DFT results

Crystal & Symmetry & System & Theory & Result & observed \\
\hline
4H-Ge & P63/mmc & - & Tersoff (force field) & cell volume per atom 22.6 Å³ per atom & Ge (Fd-3m): volume 22.64 Å³/atom (298 K, diffraction) \\
NdO$_6$PbTaZn & F$\bar{4}$3m, cubic & at 15 GPa & DFT (PBE) & maximum local spin moment 2.971 μB & - \\
Sr2CoSn2O7 & P-421m & - & PBE+U & net magnetic moment μ 0.00 μB/atom & - \\
3R-tungsten(IV) sulfide & - & -2.4% equibiaxial strain in (0001) & PBE+D3(BJ) & cell volume per atom 16.7 Å³ per atom & unstrained WS2 (R3m): volume 17.74 Å³/atom (diffraction) \\
wolfram & - & - & DFT (PBE) & elastic stiffness c44 143.1 GPa; Poisson's ratio ν$_H$ in the Hill approximation 0.291; isotropic aggregate V$_P$ 5.151 km/s; S-wave velocity of the polycrystalline material 2.795 km/s; elastic Debye temperature θ$_D$ 367.5 K & C44 160.6 GPa (single crystal, 300 K), Poisson's ratio 0.28 (wire), longitudinal speed of sound 5410 m/s, or 5.41 km/s, transverse speed of sound 2870 m/s (bcc), Debye temperature 388 K (bcc, 0 K, calorimetric) \\
C$_5$GeSi$_4$ & I$\bar{4}$m2, tetragonal & +0.8% equibiaxial strain in (001) & DFT-LDA & ΔE vs. the undeformed cell 1.743 meV per atom; average in-plane stress (tensile positive) 3.368 GPa & - \\
In5PAs4 & Cm & -4.5% biaxial strain in the (001) plane & AM05 & ΔE vs. the undeformed cell 35.33 meV per atom; average in-plane stress (tensile positive) -4.610 GPa & - \\
BGa$_2$In$_3$N$_6$ & Cm, monoclinic & - & PET-OMat-S (machine-learned potential) & enthalpy of formation -0.12 eV/atom & - \\